Compound & Symmetry & Case & Theory & Remark & Result & measured \\
\hline
Sc2CF2 & R-3m & +2.25% biaxial strain in the (0001) plane & PET-MAD-S 1.6+D3(BJ) (machine-learned potential) & - & average volume per atom 13 A^3/atom & - \\
ordered KLiSe0.25S0.25Te0.5 & I4mm & - & SCAN & doubtful: it includes the strain energy of another functional's geometry & enthalpy of mixing ΔH_mix from the P4mm end members K2Li2SeTe and K2Li2STe 0.060 meV atom⁻¹ & - \\
AgNi4Sn & F-43m & - & DFT (PBEsol) & - & near-Fermi-level density of states (DOS, window half-width ≈ 0.4 eV) 1.102 states/eV per atom & - \\
Rb2ZnGeTe4 & I-42m & - & PET-OMAD-S (machine-learned potential) & without LO-TO splitting & top zone-centre optical mode 227 cm^-1 & - \\
CdS & P3121 & - & HISS & doubtful: this method may have relaxed the cell to another structure than the given one & calculated band gap 2.1 eV & CdS (P63mc): band gap 2.5 eV \\
Pd2Cu2InSn & I4mm & +1.6% equibiaxial strain in (110) & PET-OMAD-S (machine-learned potential) & - & average volume per atom 17 A^3/atom & - \\
MgFeNi2C & P4/mmm & uniaxially strained by -1.5% along [100], zero transverse strain & DFT (PBEsol) & - & lowest zone-center optical phonon frequency (negative if imaginary) 107.0 cm^-1 & - \\
Hf2RuSi2 & Immm & - & DFT (PBEsol) & - & θD from the mean sound velocity 414.9 K & - \\
Al2B3N5 & I-4m2 & at 2 GPa & DFT-LDA & - & calculated band gap 2.4 eV & - \\
BaBeGeO4 & Cm & on the lattice of BaBeSiO4 & HSE06 hybrid DFT & - & calculated band gap 6.0 eV & - \\
In2Ga2AlAs5 & I-4m2 & +1.6% biaxial strain in the (001) plane, other dimensions held & r2SCAN meta-GGA & - & energy relative to the unstrained structure 5.733 meV atom⁻¹; average in-plane normal stress (+ tensile, − compressive) 2.220 GPa & - \\
MgMnSn & P4/nmm & - & DFT (PBEsol) & without LO-TO splitting & top zone-centre optical mode 258 cm^-1 & - \\
Mn2InSbO6 & R3 & at the lattice parameters of Mg2InSbO6 & r2SCAN meta-GGA & - & highest spin moment of any atom 4.278 Bohr magnetons & unstrained Mn2InSbO6 (alloy, R3): ordered moment 3.2 μB (for Mn, 2 K, neutron powder diffraction) \\
Cu4TiTe4 & I-42m & - & r2SCAN meta-GGA & without LO-TO splitting & top zone-centre optical mode 281 cm^-1 & - \\
BaSr2Cd & I4/mmm & - & DFT (PBEsol) & - & C33 22.90 GPa; C44 12.74 GPa; νH 0.229; vL (polycrystal) 2.737 km s⁻¹; aggregate shear-wave velocity VS 1.622 km s⁻¹; θD from the mean sound velocity 151.9 K & - \\
SrAuP & Cmc21 & - & DFT (PBEsol) & - & average volume per atom 24 A^3/atom & - \\
Y2AsPSe8 & C2 & - & SevenNet-0+D3(BJ) (machine-learned potential) & doubtful: it relaxed to a cell whose proportions differ from the given one's by over 8% & lowest zone-center optical phonon frequency (negative if imaginary) 39.30 cm^-1 & - \\
NiB (nickel monoboride) & C2/m & - & DFT (PBEsol) & - & near-Fermi-level density of states (DOS, window half-width ≈ 0.4 eV) 0.330 states/eV per atom; maximum phonon frequency at Γ (simulation cell) 775.8 cm^-1 & - \\
In4NP3 & Cm & - & r2SCAN+SOC & - & enthalpy of formation -0.2 eV per atom & - \\
SrLaPdIn & F-43m & - & r2SCAN+SOC & - & near-Fermi-level density of states (DOS, window half-width ≈ 0.2 eV) 0.759 states/eV per atom; average vF 4.069 10⁵ m/s & - \\
RbLuTe2 & R-3m & - & PET-OMAD-S+D3(BJ) (machine-learned potential) & without LO-TO splitting & top zone-centre optical mode 140 cm^-1 & - \\
ordered YIn0.5Ga0.5 & Amm2 & - & r2SCAN+rVV10 & - & near-Fermi-level density of states (DOS, window half-width ≈ 0.2 eV) 0.764 states/eV per atom & - \\
ordered Ga0.25Al0.75N & Amm2 & -1% equibiaxial strain in (001) & r2SCAN meta-GGA & - & orientation-averaged phonon thermal conductivity at 300 K 141.8 W/m·K; isotropic average of the lattice thermal conductivity tensor at 300 K in the absence of isotopic disorder 149.0 W/m·K & - \\
Zr2AgIn & Cmmm & - & r2SCAN meta-GGA & - & near-Fermi-level density of states (DOS, window half-width ≈ 0.4 eV) 0.756 states/eV per atom; maximum phonon frequency at Γ (simulation cell) 183.8 cm^-1 & - \\
ordered Rb0.5K0.5LiSe & P4mm & - & HSE06 hybrid DFT & - & calculated Eg^dir 3.404 eV & - \\
HgSbP & Cm & +1.6% uniaxial strain along [010] & HSE12s & - & calculated band gap 0.0 eV & - \\
ordered ZrSe0.75S1.25 & Cm & - & HSE06+D3(BJ) & - & enthalpy of formation -1.7 eV per atom & - \\
InSbO3 & R3m & 6 GPa & r2SCAN+rVV10 & - & average volume per atom 15 A^3/atom & - \\
CaSiAs2 & I-42d & - & r2SCAN meta-GGA & without LO-TO splitting & top zone-centre optical mode 414 cm^-1 & - \\
CdIn2GeN4 & I-42m & on the lattice of ZnIn2GeN4 & vdW-DF2 & doubtful: the gap is so narrow that the bands may be crossed or inverted & calculated band gap 0.1 eV & - \\
SrCO3 & C2/m & - & HSE06 hybrid DFT & - & mean first-shell distance at the Sr site 2.781 angstrom & - \\
MgCO3 (magnesium carbonate) & P321 & uniaxial [0001] strain of +2% & G0W0+BSE & - & exciton binding energy (lowest direct state) 3.116 eV; lowest bright exciton energy 7.130 eV; 589 nm refractive index with excitonic contributions included 1.644 & unstrained MgCO3 (trigonal): refractive index 1.7 (at 589 nm, higher of two listed values) \\